Computed values

With HSEsol, we obtain for Fe3Al2Si3O12 in Ia-3d a net magnetization of 0.2 μB/atom. With r²SCAN, we obtain for β-Ge3N4 in P63/m a lattice parameter a of 8.057 Å and a length of lattice vector c of 3.086 Å. In the lab, Ge3N4 (P63/m) shows a = 8.028, c = 3.077 Å (β). Calculations on Cs2Ba3(P2O7)2 in P212121 with revTPSS yield a calculated band gap of 5.2 eV. With revPBE+D3, we obtain for barium zinc diphosphate (BaZnP2O7) in P-1 a lattice parameter a of 5.360 Å, a unit-cell edge length b of 7.275 Å, a length of lattice vector c of 7.617 Å, an α of 102.50 °, a unit-cell angle β of 92.13 ° and a unit cell angle ∠(a, b) of 94.02 °. With r2SCANh, we obtain for Mn3Ta2O8 in I41/a an E_f of -2.7 eV per atom. Calculations on rocksalt potassium fluoride (at the r2SCAN geometry) with LC-ωPBE yield a calculated min. direct gap of 13.99 eV. In the lab, it shows a band gap of 10.9 eV (rocksalt, 80 K, direct, Γ15(3/2)-Γ1 interband threshold, optical absorption). Calculations on orthorhombic silicon monophosphide in Cmc21 with PBE0 yield a lattice parameter a of 3.515 Å, a unit-cell edge length b of 20.459 Å and a length of lattice vector c of 15.525 Å. Experimentally, SiP (Cmc21) has a = 3.526, b = 20.563, c = 13.666 Å (293 K, diffraction, on the paper's own axes). Calculations on Hg7InS6Cl5 in P-1 with r2SCANh yield a lattice parameter a of 7.484 Å, a unit-cell edge length b of 10.659 Å, a length of lattice vector c of 13.905 Å, an α of 109.58 °, a unit-cell angle β of 105.74 ° and a unit cell angle ∠(a, b) of 93.12 °. Calculations on TaPt3 in P21/m with vdW-DF2 yield a mean atomic volume of 17 Å³/atom. Experimentally, TaPt3 (P21/m) has a volume of 15.35 Å³/atom (diffraction). Calculations on Ba5Nb4O15 in P-3m1 (on the r2SCAN+rVV10 structure) with r²SCAN yield a high-frequency dielectric constant of 4.67. Calculations on CuInTe2 in I-42d with AM05 yield a mean atomic volume of 30 Å³/atom. In the lab, it shows a volume of 29.33 Å³/atom (diffraction). Calculations on Cr in Im-3m with r²SCAN yield a mean atomic volume of 13 Å³/atom. When it is measured, the volume is 11.99 Å³/atom (diffraction). With AM05, we obtain for cerium tritelluride (CeTe3) in Cmcm a mean atomic volume of 31 Å³/atom. Measurements on CeTe3 (Ama2) find a volume of 31.13 Å³/atom (diffraction). With BLYP, we obtain for selenium(IV) chloride (SeCl4) in C2/c (remark: it relaxed far from the starting structure) a lattice parameter a of 26.957 Å, a unit-cell edge length b of 15.758 Å, a length of lattice vector c of 25.378 Å and a unit-cell angle β of 119.41 °. Calculations on Tl2TeI6 in P21/c (geometry from r2SCAN plus rVV10 nonlocal correlation) with G0W0 from PBE yield a calculated min. direct gap of 2.42 eV. In the lab, it shows an optical gap of 1.47 eV (optical). Calculations on CaZn2P2 in P-3m1 with HSE06+D3 yield a lattice parameter a of 3.974 Å and a length of lattice vector c of 6.680 Å. Experiment gives it a = 4.038, c = 6.836 Å (trigonal P-3m1 Zintl phase, powder X-ray diffraction refinement). With B3LYP, we obtain for monoclinic Cu6Sn5 an E_f of 0.1 eV per atom. Experiment gives it a formation enthalpy of -77.4 kJ/mol (η', 298 K). Calculations on post-perovskite calcium iridate with revTPSS yield an Ir spin magnetic moment ms of 0.37 μB. Calculations on spinel ZnCr2S4 in Fd-3m with PBE0 yield a C33 of 146 GPa, a C44 of 56.6 GPa and a C66 of 56.6 GPa. Calculations on PdCrO2 in R-3m with SCAN, Reuss's bound, as under hydrostatic pressure yield a bulk modulus B0 of 183 GPa. Calculations on CdCl2-type manganous chloride with optB88-vdW yield an E_f of -1.3 eV per atom. In experiments on it, the formation enthalpy is -481.3 kJ/mol (scacchite, 298.15 K). Calculations on HgCr2Se4 in Fd-3m with r2SCAN+D3 (remark: D3 may have made this false) yield a net magnetization of 0.9 μB/atom. As measured, it has a saturation moment per atom of 0.8 μB (spinel). With HSEsol, we obtain for cotunnite-type calcium dihydride a mean atomic volume of 12 Å³/atom. When it is measured, the volume is 12.25 Å³/atom (150 K, diffraction). Calculations on vacancy-ordered double perovskite Cs2TeBr6 in Fm-3m with optB88-vdW yield a lattice parameter a of 10.924 Å. In the lab, it shows a = 10.916 Å (single crystal, 293 K, single-crystal X-ray diffraction).